crystal	symmetry	system	functional	remark	result	experimental value
orthorhombic ordered CdBeS0.5Se1.5	Amm2, orthorhombic	-	PET-MAD-S 1.6 (machine-learned potential)	without LO-TO splitting	maximum zone-center phonon frequency (no LO-TO splitting) 510 cm^-1	-
orthorhombic ordered CaPd2Si0.5Ge0.5Sb	Amm2, orthorhombic	-	GGA-PBEsol	-	bulk modulus 93 GPa	-
monoclinic Be1 Sn2 Te4 Zn1	C2/m, monoclinic	-	r²SCAN	-	mean Be-site bond distance (CN = 6) 2.785 Å	-
monoclinic Ti4 W1	C2/m, monoclinic	-	GGA-PBEsol	-	bulk modulus 135 GPa	-
rock-salt scandium nitride	-	+3% biaxial strain in the (110) plane	HSE06	without LO-TO splitting	maximum zone-center phonon frequency (no LO-TO splitting) 284 cm^-1	ScN (Fm-3m): highest zone-centre phonon = 340.7 cm⁻¹ (film, spectroscopic ellipsometry)
Y4Se3O4	Amm2	-	r²SCAN	-	hole effective mass (harmonic mean over directions) 0.212 m_e	-
tetragonal Pb1 S1 Se1 Sr1	P4/mmm, tetragonal	-	MS0	-	formation energy per atom -1.39 eV atom⁻¹	-
Mg2SeTe	P3m1	-	PET-OMAD-S (machine-learned potential)	-	lowest ω_opt(Γ) (< 0 if imaginary) 41.92 cm^-1	-
orthorhombic B4 Ta3 Zr1	Pmm2, orthorhombic	-	r²SCAN	-	room-temperature resistivity 15.9 uOhm cm	-
trigonal Pt1 S2 Se2 Ti1	P-3m1, trigonal	-	rev-vdW-DF2	-	lowest ω_opt(Γ) (< 0 if imaginary) 38.14 cm^-1	-
orthorhombic B1 N1 Ti2	Cmcm, orthorhombic	+2.25% shear strain between [100] and [010]	GGA-PBEsol	-	lowest ω_opt(Γ) (< 0 if imaginary) 176.9 cm^-1	-
rhombohedral C6 Ca2 Mg1 N6 O6	R-3, rhombohedral	-	BLYP	-	calculated minimum vertical band gap 4.325 eV	-
rhombohedral Ag3 Al1	R-3m, rhombohedral	-	HSE12s	-	calculated band gap 0.00 eV	-
cubic Ag1 Mg1 Pd1 Y1	F-43m, cubic	-	SevenNet-0 (machine-learned potential)	-	bulk modulus 72 GPa	-
rhombohedral I6 Na1 Rb2 Tl1	R-3, rhombohedral	-	GGA-PBEsol	-	effective mass of electrons 0.48 m_e	-
rhombohedral Cl1 H1 S1 Zr1	R3m, rhombohedral	+2.4% uniaxial strain along [1-100], other dimensions held	rVV10	-	calculated minimum vertical band gap 2.074 eV	-
orthorhombic Al3 As1 P2	C222, orthorhombic	at 3 GPa	r²SCAN	-	lowest ω_opt(Γ) (< 0 if imaginary) 109.4 cm^-1; mean phonon thermal conductivity κph at a temperature of 300 K 49.04 W/(m K); isotopically pure lattice thermal conductivity κ_pure at 300 K, averaged over x, y and z 49.04 W/(m K)	-
trigonal Ag1 Ni1 Pd1 Sn2	P3m1, trigonal	-	optB86b-vdW	-	formation energy per atom -0.22 eV atom⁻¹	-
Sc2Cd	Cmcm	-	SOGGA	-	density of states within about 0.2 eV of the Fermi energy 1.186 states/eV per atom	-
orthorhombic Al1 Pt4 Ti1	Cmmm, orthorhombic	+3% biaxial strain in the (001) plane, other dimensions held	EAM (force field)	doubtful: it relaxed to a cell whose proportions differ from the given one's by over 8%	total energy per atom referenced to zero strain 29.49 meV/atom; mean in-plane stress (negative in compression) 8.972 GPa	-
monoclinic La1 Mg2 O6 Ta1	P2_1/c, monoclinic	-	r²SCAN	-	lowest ω_opt(Γ) (< 0 if imaginary) -62.62 cm^-1; average high-frequency dielectric constant 4.123; isotropically averaged refractive index n(λ → ∞) 2.031	-
tetragonal Pt1 Rh2 Zn1	I4/mmm, tetragonal	-	AM05	-	formation energy per atom -0.19 eV atom⁻¹	-
tetragonal Ge2 Ir1 Ru1	P4/mmm, tetragonal	-	GGA-PBEsol	-	density of states within about 0.2 eV of the Fermi energy 0.699 states/eV per atom; ⟨vF⟩ 3.797 10⁵ m/s; single-crystal elastic constant C11 237.5 GPa; single-crystal elastic constant C12 280.4 GPa; single-crystal elastic constant C13 184.8 GPa; single-crystal elastic constant C33 329.8 GPa	-
orthorhombic ordered Ga0.5Al0.5As0.5Sb0.5	Pmc2_1, orthorhombic	-	ωB97X	-	calculated band gap 5.20 eV	-
orthorhombic ordered GdCoSi2.5Ge0.5	Amm2, orthorhombic	-	HSE06	-	formation energy per atom -0.55 eV atom⁻¹	-
cubic Au1 Hf1 Nb1 Ta1	F-43m, cubic	-	GGA-PBEsol	-	atomic volume 17.9 A^3/atom	-
trigonal ordered Hg0.25Zn0.75Se0.5Te0.5	P3m1, trigonal	+1.5% uniaxial strain along [11-20]	GGA-PBEsol	-	lowest ω_opt(Γ) (< 0 if imaginary) 20.83 cm^-1	-
cubic Ba2 O6 P1 Sb1	Fm-3m, cubic	-	HSE06+BSE	-	n_BSE(589 nm) 2.460	-
tetragonal Mo3 Ta1 W1	I4mm, tetragonal	-	GGA-PBEsol	-	formation energy per atom -0.12 eV atom⁻¹	-
tetragonal Ba1 F1 S2 Y1	P4/mmm, tetragonal	-	PET-MAD-S 1.6+D3(BJ) (machine-learned potential)	-	bulk modulus 67 GPa	-
monoclinic Cr1 Fe2 Mn1 Zr2	C2/m, monoclinic	-	GGA-PBEsol	-	mixing energy relative to Zr2CrMn3 and Zr2CrFe3 in the R-3m structure -2.166 meV/atom; isotropic Poisson ratio (VRH) 0.354; vL (polycrystal) 5.660 km/s; S-wave velocity of the polycrystalline material 2.692 km/s; Debye temperature from elastic constants 375.1 K	-
orthorhombic ordered Hf0.75Ti0.25Ir	Imm2, orthorhombic	-0.5% biaxial strain in the (100) plane	SCAN	-	density of states within about 0.2 eV of the Fermi energy 0.584 states/eV per atom	-